Calculated properties

With Stillinger-Weber (force field), we obtain for Zn4TeSe3 (P-43m) a G_VRH of 32.85 GPa, a modulus of elasticity (Hill average) of 85.56 GPa, a highest zone-center phonon frequency of the computed cell of 323.5 cm^-1, an enthalpy of mixing ΔH_mix from the F-43m end members ZnSe and ZnTe of 17.43 meV atom⁻¹, a νH of 0.302 and a polycrystalline longitudinal sound velocity of 4.657 km s⁻¹. Calculations on Ga2Y (P6/mmm) with DFT-LDA yield an average volume per atom of 19.6 A^3/atom. In experiments on it, the volume is 21.05 Å³/atom (diffraction). With GFN1-xTB (tight binding), we obtain for zinc-blende aluminium arsenide (F-43m) (-1% [111] uniaxial strain) an elastic strain energy of 0.644 meV atom⁻¹ and a longitudinal stress in uniaxial tension (+) or compression (−) of -0.959 GPa. With GGA-PBEsol, we obtain for Ag2Na (Fd-3m) ((001) in-plane biaxial strain of +1.5%) an average volume per atom of 20.5 A^3/atom. As measured, unstrained Ag2Na (Fd-3m) has a volume of 20.72 Å³/atom (diffraction). With GGA-PBEsol, we obtain for Tl2Ru (Fddd) (remark: doubtful) a N(E) within ~0.2 eV of EF of 0.184 states/eV per atom. With PET-OMat-S (machine-learned potential), we obtain for wurtzite aluminium nitride (P63mc) (remark: without LO-TO splitting) a highest phonon wavenumber at q = 0 (without LO–TO splitting) of 704 cm^-1. As measured, AlN (F-43m) has a highest zone-centre phonon of 646 cm⁻¹ (film, infrared spectroscopic ellipsometry). With WC, we obtain for ordered ScSe0.5S0.5 (P4/mmm) a N(E) within ~0.4 eV of EF of 0.536 states/eV per atom. Calculations on wurtzite gallium monophosphide with rSCAN yield an electron band mass of 0.19 mₑ. When GaP (zincblende, F-43m) is measured, the electron mass is 0.35 m_e.